Task: estimate the HSE06 result for Al substituting for Zn (site 2 of 2) in MgZn7O8 (I-4m2) (1/14 substitution).
Answer: theoretical max. energy gap near EF 2.493 eV and theoretical HOMO-LUMO gap 0.000 eV

Task: estimate the HSE06 result for Sb substituting for Cd (site 1 of 2) in Cd3ZnTe4 (I-42m) (1 in 12).
Answer: theoretical max. energy gap near EF 0.407 eV and theoretical HOMO-LUMO gap 0.000 eV

Q: What does DD-RSH-CAM give for Rb2CuBr3 (Pnma)?
A: The theoretical max. energy gap near EF is 5.928 eV and the theoretical HOMO-LUMO gap is 5.928 eV.

Q: What does CAM-B3LYP+SOC give for In6GaN7 (I-4m2)?
A: The theoretical max. energy gap near EF is 3.483 eV and the theoretical HOMO-LUMO gap is 3.483 eV.

Task: estimate the r²SCAN+rVV10 result for a neutral Zn monovacancy (site 3 of 6) in MgZn6S7 (R3m) (42-atom host supercell) (remark: doubtful: the moment doesn't fit the electron count, so bands are partly filled on this k-mesh).
Answer: theoretical max. energy gap near EF 2.345 eV and theoretical HOMO-LUMO gap 0.000 eV

Q: What does r²SCAN give for W substituting for Nb in ZrNb3O6 (R-3) (1 in 12)?
A: The theoretical max. energy gap near EF is 0.912 eV and the theoretical HOMO-LUMO gap is 0.193 eV.

Task: estimate the r²SCAN result for P substituting for Sb in BaMg2SbBi (P3m1) (1/9 substitution).
Answer: theoretical max. energy gap near EF 1.097 eV and theoretical HOMO-LUMO gap 1.097 eV

Task: estimate the r²SCAN result for a neutral Cu antisite on the Ga site in CuGaSi2O6 (R3) (40-atom host supercell).
Answer: theoretical max. energy gap near EF 1.752 eV and theoretical HOMO-LUMO gap 0.000 eV

Q: What does rev-vdW-DF2 give for Sr substituting for Ba in Ruddlesden-Popper barium orthostannate (I4/mmm) (1/10 substitution)?
A: The theoretical max. energy gap near EF is 2.659 eV and the theoretical HOMO-LUMO gap is 2.659 eV.

Q: What does MS0 give for Fe substituting for Ta (site 1 of 2) in triclinic bismuth tantalate (1/4 substitution)?
A: The theoretical max. energy gap near EF is 0.744 eV and the theoretical HOMO-LUMO gap is 0.744 eV.
When undoped BiTaO4 (P-1) is measured, the band gap is 3.06 eV (powder, UV-vis diffuse reflectance).

Task: estimate the HISS+SOC result for PbCdSnS3 (P3m1).
Answer: theoretical max. energy gap near EF 0.859 eV and theoretical HOMO-LUMO gap 0.859 eV

Task: estimate the HSE06 result for Cl substituting for F in sodium hexafluorostannate (Na2SnF6) (P-31m) (1/36 substitution).
Answer: theoretical max. energy gap near EF 5.963 eV and theoretical HOMO-LUMO gap 5.963 eV

Task: estimate the HSE06 result for Li17CoO18 (R3m) (far pair) (remark: doubtful: two programs disagree under PBEsol).
Answer: theoretical max. energy gap near EF 1.369 eV, maximum local spin moment 3.169 μB and E(pair) − E(isolated defects) -3.001 eV

Q: What does PBEsol give for Al substituting for Zn in La2ZnCrO6 (R-3) (1/4 substitution)?
A: The theoretical max. energy gap near EF is 1.192 eV and the theoretical HOMO-LUMO gap is 0.000 eV.

Q: What does r²SCAN+D3(BJ)-ATM give for P substituting for As (next to 1 Ga and 3 In) in In2GaAlAs4 (Pm) (1 in 16)?
A: The theoretical max. energy gap near EF is 0.651 eV and the theoretical HOMO-LUMO gap is 0.651 eV.

Task: estimate the r²SCAN+D3(BJ) result for Te substituting for Ta in ferroelectric lithium tantalate (Te doping level: 12.5%).
Answer: theoretical max. energy gap near EF 2.286 eV and theoretical HOMO-LUMO gap 0.000 eV
Measurements on undoped LiTaO3 (R3c) find a band gap of 4.53 eV (powder, diffuse reflectance).

Q: What does WC give for Bi substituting for Sn (4-fold site) in CaSn2S4 (Ama2) (Bi doping level: 25%)?
A: The theoretical max. energy gap near EF is 0.275 eV and the theoretical HOMO-LUMO gap is 0.000 eV.

Q: What does r²SCAN give for a neutral Fr monovacancy in FrSrF3 (Pm-3m) (35-atom host supercell)?
A: The theoretical max. energy gap near EF is 6.963 eV and the theoretical HOMO-LUMO gap is 0.000 eV.

Q: What does r²SCAN give for a neutral Sn monovacancy in Y2MnSnO6 (R3) (40-atom host supercell)?
A: The theoretical max. energy gap near EF is 1.023 eV and the theoretical HOMO-LUMO gap is 0.000 eV.

Task: estimate the HSE06 result for P substituting for S (site 1 of 4) in Bi3InS6 (Cmc21) (1 in 24).
Answer: theoretical max. energy gap near EF 0.953 eV, theoretical HOMO-LUMO gap 0.927 eV, M_tot per cell 1 μB and maximum local spin moment 0.445 μB

Task: estimate the HSE06 result for a neutral La self-interstitial in CsLaPbF6 (P3) (27-atom host supercell).
Answer: theoretical max. energy gap near EF 3.291 eV

Task: estimate the HSE06 result for Li18Th9As16Se2 (R3m) (distant pair).
Answer: theoretical max. energy gap near EF 1.451 eV and theoretical HOMO-LUMO gap 0.000 eV

Q: What does HISS give for SnGeS3 (P21/c)?
A: The theoretical max. energy gap near EF is 2.513 eV and the theoretical HOMO-LUMO gap is 2.513 eV.
Experiment gives SnGeS3 (P21/c) a band gap of 2.23 eV.

Q: What does HSE06 give for layered lithium niobite?
A: The theoretical max. energy gap near EF is 2.445 eV and the theoretical HOMO-LUMO gap is 2.445 eV.